Calculated properties

With HSE06+D3(BJ), we obtain for a freestanding sheet of Ta2Te3 (C2/m) (2 layers) a vacuum work function of 4.81 eV. Calculations on the (100) surface of KSnH (Ama2) (7.0 Å film) with sX-LDA yield a theoretical lowest direct band-gap energy E_dir of 1.416 eV. With HSE06 hybrid DFT, we obtain for SrW2O6 (C2/m) a theoretical band gap of 2.57 eV. Calculations on Ni3GeSi (P-6m2) with DFT-LDA yield an average DOS within approximately ±0.2 eV of the Fermi level of 0.440 states/eV per atom. With rVV10, we obtain for a freestanding sheet of Zr2TaSnSe8 (Pm) (1 layer) an average DOS within approximately ±0.2 eV of the Fermi level of 0.278 states/eV per atom. Calculations on the neutral point defect Al_{Ga} in GaAl2N3 (P4/nmm) (48-atom cell, from the pure elements) with SevenNet-l3i5 (machine-learned potential) yield a ΔE_f of -2.62 eV. With HSE06 hybrid DFT, we obtain for a (001)-cut slab of Pb8Te (about 10 Å thick, with Sn for the outermost Pb) (remark: doubtful: this k-mesh is coarse for a metal) a vacuum work function of 4.20 eV. With r2SCAN meta-GGA, we obtain for the (010) surface of La5P4As (Immm) (12.0 Å film) a surface energy per unit area of 0.66 J/m2. With GGA-PBEsol, we obtain for SrCoTeO5(110) surface (C2/c) (10.4 Å film) a surface energy per unit area of 0.72 J/m2. With HISS, we obtain for AuSn4Sb(001) surface (C2/c) (8.8 Å film) a theoretical band gap of 0.00 eV. Calculations on NbMo3WAl (Cm) with r2SCAN meta-GGA yield a cell volume per atom of 16.0 Å^3/atom. With HSE06 hybrid DFT, we obtain for LuTaO4 (I41/a) a cell volume per atom of 12.0 Å^3/atom. In experiments on LuTaO4 (P2/c), the volume is 11.92 Å³/atom (diffraction). Calculations on fcc Ir(311) surface (3.5 Å film) with r2SCAN meta-GGA yield a vacuum work function of 5.22 eV. Experimentally, Ir (Fm-3m) has a work function of 5.6 eV (typical value). With HSE06 hybrid DFT, we obtain for the (11-20) surface of MgSnCoF6 (P312) (8.0 Å film) a magnetic moment of 0.33 Bohr magnetons per atom. Calculations on the point defect Ta_{Hf} (site 2 of 2) in Hf4ZnGeC2 (P-6m2) (1 in 16) with r2SCAN meta-GGA yield a substitutional energy of 0.27 eV. Calculations on BaScCuSe3 (P21/m) with AM05 (remark: doubtful: it includes the strain energy of another functional's geometry) yield a ΔE_f of -1.55 eV/atom. Calculations on S substituting for C in α-Ta2C (P-3m1) (1 in 9) with SG4 yield an average DOS within approximately ±0.4 eV of the Fermi level of 0.332 states/eV per atom. Calculations on the point defect O_{F} (2-fold site) in NaAgTl2F6 (R3) (1 in 18) with optB88-vdW (remark: doubtful: it includes the strain energy of another functional's geometry) yield a substitutional energy of 2.56 eV. Calculations on GaAlS2Se(010) surface (Cm) (7.5 Å film) with HSE06 hybrid DFT yield an electron affinity χ of 3.59 eV. With GGA-PBEsol, we obtain for the neutral point defect v_{P} in LaPSe (Pnma) (24-atom cell) (remark: doubtful: the moment doesn't fit the electron count, so bands are partly filled on this k-mesh) a total spin moment m_s of the cell of 0.883 Bohr magnetons and a maximum site-projected spin moment of 0.115 Bohr magnetons. With GGA-PBEsol, we obtain for the neutral point defect v_{Ga} in Ca2AuGa (Fm-3m) (32-atom cell) an average DOS within approximately ±0.4 eV of the Fermi level of 0.584 states/eV per atom. Calculations on Au substituting for Pt in Zr4PtGa3 (Pmm2) (1 in 4) with BEEF-vdW yield a substitutional energy of 1.19 eV. Calculations on the neutral point defect Li_{i} in Ba2Lu2O5 (Ima2) (36-atom cell) with HSE06 hybrid DFT yield a theoretical largest gap near E_F of 2.485 eV, a theoretical energy gap between occupied and unoccupied states of 0.751 eV, a total spin moment m_s of the cell of 1 Bohr magnetons and a maximum site-projected spin moment of 0.022 Bohr magnetons. With DFT-LDA, we obtain for Al (R-3m) a theoretical band gap of 0.00 eV. Experimentally, Al (phase not stated) has a band gap of 0 eV (a metal, no gap).